Na4RuO4 (I4/m) | r²SCAN | ρ: 3.63 g/cc | decomposition energy (negative if stable): 45 meV atom⁻¹ | crystal binding energy relative to isolated atoms: 3.89 eV per atom
Sn2HfF8 (No. 12) | derived from the RPA on formation and cohesion (on r2SCAN's orbitals) | formation energy per fluorine atom in the random phase approximation: -4.16 eV
AsSe2 (No. 5) | r2SCAN+rVV10 | ρ: 4.87 g/cc | decomposition energy (negative if stable): 15 meV atom⁻¹ | crystal binding energy relative to isolated atoms: 2.92 eV per atom
Cd2BaO3 (No. 59), (031) surface | r2SCAN+rVV10 | E_surf: 1.03 J m-2
MnCdS2 (No. 156) | r²SCAN | bulk modulus: 60 GPa
n = 2 Ruddlesden–Popper Ti2Sr3O7 | HSE06 | theoretical minimum direct band gap: 3.73 eV | theoretical band gap including spin-orbit coupling: 3.44 eV; vs experimental value: band gap 3.22 eV (powder, photoelectrochemical photocurrent spectrum)
Fe2LiNaSi4O12 (No. 5) | r2SCAN+U | m_net per magnetic atom (spins free to rotate): 0.00 Bohr magnetons
WTiN2 (No. 123) | r²SCAN | net spin moment: 0.00 μB/atom
silver thioarsenate (No. 31) | r2SCAN+rVV10 | formation energy: -0.14 eV per atom
Mo3Sr4O10 (No. 139) | r2SCAN+DMFT at 600 K | percentage of magnetic-ion-derived states at the poorer edge of the DMFT gap Eg, reported as 0 if Eg is zero or set by a wide band: 0.00 %
SbSiTe3 (No. 148) | r2SCAN+D4 | net spin moment: 0.00 μB/atom
Bi2ClF5 (No. 71) | r2SCAN+rVV10 | V/N: 15.6 A^3/atom